WGaP (space group C2), +3% isotropic strain within the (001) plane
functional: optB88-vdW
density of states within about 0.2 eV of the Fermi level: 0.319 states/eV per atom

TiMnCo4 (space group F-43m), +3% isotropic strain within the (001) plane
functional: LDA (VWN)
density of states within about 0.2 eV of the Fermi level: 1.226 states/eV per atom
spin polarisation near the Fermi level: -42.29 %
largest spin moment on one atom: 3.332 μB

Mn3Fe3Pt2Ni2 (space group P4mm)
functional: DFT (LDA)
density of states within about 0.2 eV of the Fermi level: 1.083 states/eV per atom
spin polarisation near the Fermi level: -10.95 %
largest spin moment on one atom: 3.241 μB

TiMoTaC3 (space group P3m1), at 4 GPa
functional: DFT-r2SCAN
density of states within about 0.2 eV of the Fermi level: 0.380 states/eV per atom

HfZrTi2Ni2Ru2 (space group P-4m2)
functional: r²SCAN-L
density of states within about 0.2 eV of the Fermi level: 0.964 states/eV per atom

Ti3Pd4 (space group I4/mmm)
functional: DFT-PBEsol
density of states within about 0.2 eV of the Fermi level: 0.955 states/eV per atom

RbCo2Se2 (space group I4/mmm)
functional: MS-PBEl
remark: doubtful: it relaxed to a cell whose proportions differ from the given one's by over 8%
density of states within about 0.2 eV of the Fermi level: 0.380 states/eV per atom
spin polarisation near the Fermi level: -4.32 %
largest spin moment on one atom: 2.156 μB
experimental value: ordered moment = 0.59 μB (single crystal, for Co, SQUID-VSM magnetisation)

TiZnAl (space group P63/mmc)
functional: DFT-HSE06
density of states within about 0.2 eV of the Fermi level: 0.387 states/eV per atom
shear modulus (Hill average): 88.27 GPa
Young's modulus (Hill average): 211.6 GPa
elastic constant C11: 234.4 GPa
elastic constant C12: 69.14 GPa
elastic constant C13: 56.79 GPa

CaAg6Ge2 (space group P4/mmm), -2% isotropic strain within the (001) plane
functional: DFT-HSE06
density of states within about 0.2 eV of the Fermi level: 0.255 states/eV per atom
mean in-plane stress, positive in tension: -1.765 GPa

CuCo5 (space group Cmmm), +1.5% isotropic strain within the (100) plane
functional: DFT-HSE06
remark: doubtful: the cells may be in different spin or electronic states, so their differences needn't come from the stated change
density of states within about 0.2 eV of the Fermi level: 0.320 states/eV per atom
spin polarisation near the Fermi level: -38.45 %
largest spin moment on one atom: 2.106 μB

W3Mo2 (space group Fmmm), uniaxially strained by -0.75% along [001]
functional: DFT-PBEsol
density of states within about 0.2 eV of the Fermi level: 0.526 states/eV per atom
uniaxial stress, positive in tension: -2.821 GPa

Hf4AgIn3 (space group I4/mmm)
functional: vdW-DF-cx
density of states within about 0.2 eV of the Fermi level: 0.773 states/eV per atom

Sc3ZrAu2 (space group P4/mmm)
functional: DFT-PBEsol
density of states within about 0.2 eV of the Fermi level: 0.901 states/eV per atom
shear modulus (Hill average): 41.96 GPa
Young's modulus (Hill average): 109.8 GPa
elastic constant C11: 142.0 GPa
elastic constant C12: 71.99 GPa
elastic constant C13: 78.64 GPa

PbSiGe6 (space group I-4)
functional: GFN1-xTB (tight binding)
density of states within about 0.2 eV of the Fermi level: 0.041 states/eV per atom

CaNiO2 (space group P4/mmm)
functional: r²SCAN+SOC
density of states within about 0.2 eV of the Fermi level: 0.477 states/eV per atom
largest spin moment on one atom: 0.550 μB
largest orbital moment on one atom, in size: 0.055 μB

NbV4Rh (space group F-43m), uniaxially strained by +3% along [001]
functional: DFT-PBEsol
density of states within about 0.2 eV of the Fermi level: 1.279 states/eV per atom
energy relative to the unstrained cell: 6.733 meV/atom
uniaxial stress, positive in tension: 5.213 GPa